First-principles data

Calculations on cubic LiIrIn<sub>2</sub> (#225) with MS2 yield a N(E) within ~0.2 eV of E<sub>F</sub> of 0.375 states/eV per atom and an avg. Fermi velocity v<sub>F</sub> of 8.792 10⁵ m/s.
With GGA-PBEsol, we obtain for tetragonal Co<sub>2</sub>Cu (#140) a N(E) within ~0.2 eV of E<sub>F</sub> of 1.148 states/eV per atom, a spin polarisation in the vicinity of the Fermi level of -70.92 % and a largest local spin magnetic moment μ<sub>spin</sub> of 1.730 μ_B.
With GGA-PBE, we obtain for trigonal PtCu<sub>2</sub> (#164) (+0.5% equibiaxial strain in (0001)) a N(E) within ~0.2 eV of E<sub>F</sub> of 0.376 states/eV per atom, an avg. Fermi velocity v<sub>F</sub> of 8.000 10⁵ m/s, a ΔE vs. the undeformed cell of 0.694 meV per atom and a mean in-plane normal stress in the tension-positive convention of 1.658 GPa.
Calculations on tetragonal BaMnSb<sub>2</sub> (#139) (-2.4% equibiaxial strain in (001)) with GGA-PBE (remark: not the ground state) yield a N(E) within ~0.2 eV of E<sub>F</sub> of 0.807 states/eV per atom, a spin polarisation in the vicinity of the Fermi level of -29.07 %, a largest local spin magnetic moment μ<sub>spin</sub> of 3.804 μ_B, a ΔE vs. the undeformed cell of 8.846 meV per atom and a mean in-plane normal stress in the tension-positive convention of -1.835 GPa. As measured, BaMnSb2 (I4/mmm) has an ordered moment of 3.95 μB (for Mn, at 4 K, by neutron diffraction, on a single crystal).
With revPBE, we obtain for a 2D sheet of InAsS<sub>4</sub> (under an in-plane biaxial strain of +2%) (remark: doubtful: the average over energy may be far from the value at the Fermi level itself, and can even change the other way) a N(E) within ~0.2 eV of E<sub>F</sub> of 0.424 states/eV per atom.
Calculations on tetragonal Pt<sub>2</sub>CuAl (#123) (biaxially strained by +1% in the (100) plane, cell otherwise fixed) with GGA-PBE yield a N(E) within ~0.2 eV of E<sub>F</sub> of 0.206 states/eV per atom, an avg. Fermi velocity v<sub>F</sub> of 5.728 10⁵ m/s, a ΔE vs. the undeformed cell of 3.529 meV per atom and a mean in-plane normal stress in the tension-positive convention of 4.111 GPa.
With LAK, we obtain for hexagonal TiReSe<sub>4</sub> (#187) a N(E) within ~0.2 eV of E<sub>F</sub> of 0.391 states/eV per atom, a spin polarisation in the vicinity of the Fermi level of 81.44 % and a largest local spin magnetic moment μ<sub>spin</sub> of 1.021 μ_B.
With MS2, we obtain for rhombohedral ZrAlCSi (#160) a N(E) within ~0.2 eV of E<sub>F</sub> of 0.396 states/eV per atom and an avg. Fermi velocity v<sub>F</sub> of 4.809 10⁵ m/s.
With r²SCAN, we obtain for tetragonal MoNiSi<sub>2</sub> (#123) a N(E) within ~0.2 eV of E<sub>F</sub> of 0.342 states/eV per atom and an avg. Fermi velocity v<sub>F</sub> of 5.482 10⁵ m/s.
With GGA-PBE, we obtain for tetragonal Sr<sub>2</sub>TiNbO<sub>6</sub> (#123) (ε_[100] = +0.8%, uniaxial) a N(E) within ~0.2 eV of E<sub>F</sub> of 0.206 states/eV per atom, a ΔE vs. the undeformed cell of 0.646 meV per atom and a uniaxial tensile stress (negative in compression) of 2.245 GPa.
With GGA-PBEsol, we obtain for orthorhombic WRuIrCo (#47) (+1.5% strain along the [100] axis, no transverse cell relaxation) a N(E) within ~0.2 eV of E<sub>F</sub> of 0.544 states/eV per atom, an avg. Fermi velocity v<sub>F</sub> of 4.593 10⁵ m/s, a ΔE vs. the undeformed cell of 4.686 meV per atom and a uniaxial tensile stress (negative in compression) of 7.635 GPa.
Calculations on hexagonal TaWCo<sub>6</sub> (#187) (-2% equibiaxial strain in (10-10)) with GGA-PBE (remark: doubtful) yield a N(E) within ~0.2 eV of E<sub>F</sub> of 0.982 states/eV per atom and a ΔE vs. the undeformed cell of 14.50 meV per atom.
Calculations on hexagonal CaPt<sub>5</sub> (#191) with DFT-LDA yield a N(E) within ~0.2 eV of E<sub>F</sub> of 0.555 states/eV per atom.
With PW91, we obtain for cubic Ag<sub>2</sub>YAuCl<sub>6</sub> (#225) (remark: doubtful) a N(E) within ~0.2 eV of E<sub>F</sub> of 0.178 states/eV per atom.
Calculations on gamma-TiCu (P = 12 GPa) with DFT-LDA yield a N(E) within ~0.2 eV of E<sub>F</sub> of 0.547 states/eV per atom and an avg. Fermi velocity v<sub>F</sub> of 4.133 10⁵ m/s.
With MS2, we obtain for tetragonal YPtZn (#107) a N(E) within ~0.2 eV of E<sub>F</sub> of 0.431 states/eV per atom and an avg. Fermi velocity v<sub>F</sub> of 5.268 10⁵ m/s.
With DFT-LDA, we obtain for orthorhombic Al<sub>2</sub>B<sub>2</sub>N<sub>3</sub>Sb (#38) a N(E) within ~0.2 eV of E<sub>F</sub> of 0.186 states/eV per atom.
With GGA-PBEsol, we obtain for trigonal Ag<sub>2</sub>CuSn (#156) (remark: doubtful) a N(E) within ~0.2 eV of E<sub>F</sub> of 0.310 states/eV per atom.
With GGA-PBE, we obtain for tetragonal K<sub>2</sub>TaNbS<sub>6</sub> (#83) (P = 6 GPa) a N(E) within ~0.2 eV of E<sub>F</sub> of 0.246 states/eV per atom.
Calculations on C15 ZrV<sub>2</sub> with GGA-PBEsol yield a N(E) within ~0.2 eV of E<sub>F</sub> of 1.854 states/eV per atom.
Calculations on hexagonal Zn<sub>2</sub>PH (#187) (P = 6 GPa) with AM05 yield a N(E) within ~0.2 eV of E<sub>F</sub> of 0.062 states/eV per atom.
Calculations on cubic LuIn<sub>3</sub> (#221) with GGA-PBEsol yield a N(E) within ~0.2 eV of E<sub>F</sub> of 0.431 states/eV per atom.
With r2SCAN+rVV10, we obtain for monoclinic ordered Ga<sub>0.5</sub>Al<sub>0.5</sub>Sb (#8) (biaxially strained by +2% in the (001) plane, cell otherwise fixed) a N(E) within ~0.2 eV of E<sub>F</sub> of 0.388 states/eV per atom.
With GGA-PBE, we obtain for hexagonal Ti<sub>4</sub>CdSnC<sub>2</sub> (#187) (+1.2% equibiaxial strain in (0001)) a N(E) within ~0.2 eV of E<sub>F</sub> of 0.403 states/eV per atom.